First-principles data

Q: What does PET-MAD-S 1.6 (machine-learned potential) give for InPdTiMg in F$\bar{4}$3m?
A: The volume per atom is 18 Å3/atom.

Task: estimate the DFT (r2SCAN) result for NaK$_2$SbO$_4$ in I$\bar{4}$.
Answer: volume per atom 18 Å3/atom

Q: What does hybrid DFT (HSE06) give for BaSiN$_2$ in I$\bar{4}$2d (+1.6% biaxial strain parallel to (110))?
A: The calculated direct band gap is 3.701 eV, the total energy per atom referenced to zero strain is 3.495 meV/atom and the direction-averaged in-plane stress σ$_{ip}$ (positive for tension) is 2.409 GPa.
Measurements on unstrained BaSiN2 (Cmce) find an optical gap of 4.1 eV (roughly, at an unstated temperature).

Q: What does SCAN+rVV10 give for TiHfSe$_4$ in Pmn2$_1$ (remark: doubtful)?
A: The m$_e$* is 0.89 m0.

Q: What does DFT (PBEsol) give for In$_2$MgSe$_4$ in I$\bar{4}$2m?
A: The frequency of the lowest Γ-point optical mode (negative values denote imaginary frequencies) is 62.76 cm^-1.

Q: What does GFN1-xTB (tight binding) give for Ga5P4As in Imm2?
A: The G$_H$ is 37.42 GPa, the Young's modulus (Voigt–Reuss–Hill average) is 94.55 GPa, the ν (Hill average) is 0.263, the Vickers hardness predicted by an empirical model is 5.651 GPa, the longitudinal wave speed c$_L$ in a polycrystal is 5.399 km s⁻¹ and the aggregate shear-wave velocity V$_S$ is 3.061 km s⁻¹.

Q: What does LAK give for Ta2AgCu in P4mm?
A: The electronic DOS in a window of about ±0.2 eV centered on the Fermi energy is 0.875 states/eV per atom and the mean Fermi velocity ⟨v$_F$⟩ is 3.905 10⁵ m/s.

Q: What does DFT (PBEsol) give for AgSbS in C2/m (pressurized to 3 GPa) (remark: without LO-TO splitting)?
A: The highest Γ-point phonon frequency is 263 cm^-1.

Q: What does DFT (r2SCAN) give for Ti6HfNb2In3 in Cmmm (-1.2% biaxial strain in the (001) plane)?
A: The electronic DOS in a window of about ±0.4 eV centered on the Fermi energy is 1.065 states/eV per atom, the total energy per atom referenced to zero strain is 2.271 meV/atom and the direction-averaged in-plane stress σ$_{ip}$ (positive for tension) is -1.752 GPa.

Q: What does MS0 give for Co$_2$WTa$_3$ in Fmm2?
A: The calculated band gap is 0.0 eV.

Task: estimate the DFT (r2SCAN) result for CoIrTiGe in I$\bar{4}$m2 (+1% [001] uniaxial strain).
Answer: volume per atom 13 Å3/atom

Q: What does DFT (r2SCAN) give for Au$_2$VNb$_2$ in I4/mmm?
A: The formation energy is -0.1 eV/atom.